Formula	Space group	Case	Method	Result	expt.
ordered Si0.5Sn0.5	P3m1, no. 156	-	revTPSS	direction-averaged hole mass mh (harmonic mean) 0.106 m0	-
MgMnMo2O8	P2, no. 3	ε_biax = -0.5% in the (010) plane	hybrid DFT (HSE06)	calculated E_gap 2.47 eV	-
Lu3In5	Cmmm, no. 65	-	hybrid DFT (HSE06)	Debye characteristic temperature from elastic data 206.6 K	-
CoSnF6	I4/m, no. 87	↑↓↑↓ spin stacking of (110) planes	DFT (PBEsol)	maximum spin magnetic moment on a single atom 2.607 μB	-
C4H7BrINS2	Cc	-	r²SCAN+D3(BJ)	a 15.38 Å; b 5.826 Å; length of lattice vector c 12.08 Å; mass density 2.537 g/cc; nearest-neighbor distance averaged over all atoms 1.395 Å; lattice angle β of the conventional cell 124.7 deg	a = 15.687, b = 5.807, c = 12.675 Å (293 K, X-ray diffraction, on the paper's own axes)
La4Zn4InSn3	Pm, no. 6	-	DFT (LDA)	average DOS within approximately ±0.4 eV of the Fermi level 0.590 states/eV per atom	-
MgNi2O5	Cmcm, no. 63	↑↓↑↓ spin stacking of (110) planes	vdW-DF	magnetization M 0.00 μB per atom	-
Ba3SSe2	Immm, no. 71	shear strain of +1.5% between the [001] and [100] directions	GLLB-SC	direction-averaged hole mass mh (harmonic mean) 0.616 m0	-
BaSmFe2O5	P4/mmm, no. 123	-	DFT (PBEsol)	calculated E_gap 0.00 eV	-
ordered Ga0.375Al0.625N	Pm, no. 6	Pm-ordered, unlike-pair fraction 50%	DFT (r2SCAN)	a 5.068 Å; b 6.269 Å; length of lattice vector c 5.429 Å; mass density 4.391 g/cc; nearest-neighbor distance averaged over all atoms 1.897 Å; lattice angle β of the conventional cell 90.00 deg	-
WIr4	I4/m, no. 87	fixed WAu4 cell	DFT (PBEsol)	average DOS within approximately ±0.2 eV of the Fermi level 1.006 states/eV per atom	-
Ag7Al	Fmmm	-	SevenNet-0 (machine-learned potential)	atomic volume 17.7 A^3/atom	-